First-principles data

Formula, Space group, System, Theory, Average volume per atom [Å³/atom], measured
rhombohedral Al2InBSb4, R3m, -, DFT-PBEsol, 27.6, -
tetragonal B3N2P, I-4m2, -, GFN1-xTB (tight binding), 7.8, -
Ti6Zn2AlIn3, I4mm, -, HSE12s, 17.3, -
Sr2Au, I4/mcm, -, DFT-r2SCAN, 35.9, -
monoclinic TiSe2, P21/c, -, LDA+U, 19.6, TiSe2 (P-3m1): volume = 21.60 Å³/atom (diffraction)
Sc2SbSe, P4/mmm, -, DFT (LDA), 21.4, -
orthorhombic MoZrSi, Fmmm, -, PET-OMAD-S (machine-learned potential), 16.1, -
Nb3Mo3NiAl, Pmm2, -, DFT-PBEsol, 15.4, -
tetragonal Cu2MgGeSe4, I-42m, +1.5% uniaxial strain along [001], PET-OMat-S (machine-learned potential), 23.4, -
monoclinic LuLi3As2, C2/m, -, Hartree-Fock, 18.5, -
monoclinic SnHf2SSe5, Cm, -, HSE06+D3(BJ), 23.9, -
Ga4PN3, Pm-3m, -, DFT-HSE06, 11.3, -
monoclinic GaInY2Se, Cm, -, PET-OMAD-S (machine-learned potential), 23.2, -
trigonal Hg3Mg3Se5Te, P3m1, -, DFT-HSE06, 28.9, -
orthorhombic HfSnSi2O8, Cmm2, -, DFT-HSE06, 9.9, -
triclinic TlPS2Se2, P1, -, DFT (LDA), 24.9, -
3R-MoSSe, R3m, at 4 GPa, HSE06+D3(BJ), 16.7, -
reidite (ZrSiO4), -, +1.6% biaxial strain in the (001) plane, rigid-ion Morse (force field), 10.1, unstrained ZrSiO4 (I41/a): volume = 10.09 Å³/atom (diffraction)
tetragonal AuPd3, I4/mmm, -0.75% biaxial strain in the (100) plane, EAM (force field), 15.2, -
tetragonal Sn2Mg2Sr, I4/mmm, -, DFT-PBEsol, 27.6, -
orthorhombic Ga2SSe2, Imm2, -1% biaxial strain in the (001) plane, DFT-PBEsol, 23.2, -
Zr2Zn, C2/m, -, DFT-HSE06, 20.6, -
wurtzite BeTe, P63mc, +0.75% biaxial strain in the (11-20) plane, WC, 22.4, -
monoclinic ordered Ge0.5Sn0.5Se, C2/m, -, rev-vdW-DF2, 25.9, -